With r²SCAN, we obtain for tetragonal MgPd$_5$Ga$_2$ (I4/mmm) (fixed MgPd$_5$Cd$_2$ cell) a computed band-gap energy of 0.00 eV.
Calculations on tetragonal Nb$_4$VC$_4$ (I4/m) with r²SCAN yield a volume of 11.9 A^3/atom.
With r²SCAN, we obtain for monoclinic YScNb$_3$C$_4$ (Cm) (under biaxial strain of +2.4% in the (001) plane) a longest Sc bond length in the first coordination shell of 2.439 angstrom and a relative change in the (001) interplanar spacing of -1.254 %.
Calculations on monoclinic Ag$_2$B$_2$SSe$_3$ (C2) (C2 atomic arrangement with 50% mixed pairs) with PET-OMat-S (machine-learned potential) yield a volume of 18.6 A^3/atom.
Calculations on tetragonal LiFePb$_2$O$_6$ (I4/m) with GGA-PBEsol yield a density of electronic states g(E) within roughly 0.2 eV on either side of the Fermi level of 0.315 states/eV per atom, a spin polarization P close to the Fermi level of -20.93 % and a largest atomic spin magnetic moment of 1.700 μB.
Calculations on rhombohedral CdCr$_2$GeO$_6$ (R3) with SevenNet-0 (machine-learned potential) (remark: without LO-TO splitting) yield a maximum zone-center phonon frequency (no LO-TO splitting) of 642 cm⁻¹.
With SevenNet-0 (machine-learned potential), we obtain for trigonal SrBi$_2$Se$_6$ (P$\bar{3}$1m) an enthalpy of formation of -0.50 eV atom⁻¹.
Calculations on orthorhombic Nb$_2$AlSn$_3$ (Fdd2) with PET-MAD-S 1.6 (machine-learned potential) yield a compression modulus of 86 GPa.
Calculations on trigonal CsGeO$_6$Cl (P312) with HSE yield a length of lattice vector a of 4.720 angstrom, a c lattice constant of 6.806 angstrom, a calculated density of 4.262 g cm⁻³, a ⟨d$_{NN}$⟩ of 1.837 angstrom, a minimum distance from Cs to its nearest neighbors of 3.017 angstrom and a longest Cs bond length in the first coordination shell of 3.017 angstrom.
Calculations on tetragonal NaClF (I4/mmm) (under biaxial strain of -0.8% in the (110) plane) with r²SCAN yield a volume of 16.8 A^3/atom.
With GGA-PBEsol, we obtain for SrMgNi4Sn2 (R-3m) (on the lattice of SrMgPd4Sn2) (remark: doubtful: a control may not isolate what it is meant to, or may not be quite as described) a density of electronic states g(E) within roughly 0.2 eV on either side of the Fermi level of 0.641 states/eV per atom.
Calculations on tetragonal MnFeSe$_2$ (P$\bar{4}$m2) with r²SCAN+D3(BJ) yield a density of electronic states g(E) within roughly 0.2 eV on either side of the Fermi level of 0.474 states/eV per atom, an average v$_F$ of 3.649 10⁵ m/s, a spin polarization P close to the Fermi level of 0.93 % and a largest atomic spin magnetic moment of 2.773 μB.
Calculations on Al2CuAgO4 (P-6m2) with r²SCAN yield an electron effective mass of 0.78 m0.
With EAM (force field), we obtain for tetragonal Pd$_6$NiAg (P4/mmm) (+0.5% [001] uniaxial strain) a strain energy of 0.088 meV atom⁻¹ and a σ (uniaxial, tension positive) of 0.388 GPa.
With SOGGA, we obtain for stannite Cu2ZnGeS4 an onset of the high-absorption region (α ≥ 10/μm) of 1.579 eV, a reflectance R at λ = 589 nm of 27.07 %, a RI at 589 nm of 2.998, a k at 589 nm of 0.679, a RI at 193 nm of 2.473 and a k at 193 nm of 1.987. In experiments on Cu2ZnGeS4 (I-4), the refractive index is 2.65 (at 886 nm, variable-angle spectroscopic ellipsometry).
Calculations on Ta7Co (Im-3m) with HSE12s yield a volume of 17.1 A^3/atom.
Calculations on a 2D sheet of ordered PbS$_{0.5}$Se$_{0.5}$ (biaxial strain ε$_∥$ = -0.8%) with LDA (remark: doubtful) yield an EA of 3.19 eV.
Calculations on tetragonal Li$_8$Ge (I4/mmm) with HSE yield a density of electronic states g(E) within roughly 0.2 eV on either side of the Fermi level of 0.251 states/eV per atom.
With r²SCAN+D3(BJ), we obtain for monoclinic C$_8$H$_{18}$N$_2$Te$_4$ (C2/m) (under biaxial strain of +0.75% in the (100) plane) an orientationally averaged effective hole mass (harmonic average) of 1.124 m0.
Calculations on orthorhombic K$_2$LiBi (Cmcm) with GGA-PBEsol (remark: without LO-TO splitting) yield a maximum zone-center phonon frequency (no LO-TO splitting) of 422 cm⁻¹.
Calculations on orthorhombic Au$_7$AgCuSn$_3$ (Imm2) (-1.2% [010] uniaxial strain) with MACE-MPA-0 (machine-learned potential) yield a volume of 19.1 A^3/atom.
Calculations on tetragonal Fe$_2$B (I4/mcm) (pressurized to 3 GPa) with PBEsol+DMFT yield a largest screened d-shell local moment in the paramagnetic phase of 0.836 μB, a maximum short-time (τ = 0) d-shell moment of 1.917 μB and a ratio of the quasiparticle effective mass to the band mass of 2.083.
With r²SCAN, we obtain for rhombohedral B$_5$SbAs$_4$ (R3m) an orientationally averaged effective hole mass (harmonic average) of 0.263 m0.
Calculations on cubic MgZrPdHg (F$\bar{4}$3m) with PET-OMat-S (machine-learned potential) yield an aggregate compressional wave velocity V$_P$ of 3.916 km/s, a polycrystalline transverse sound velocity of 1.798 km/s and an elastic Debye temperature θ$_D$ of 225.1 K.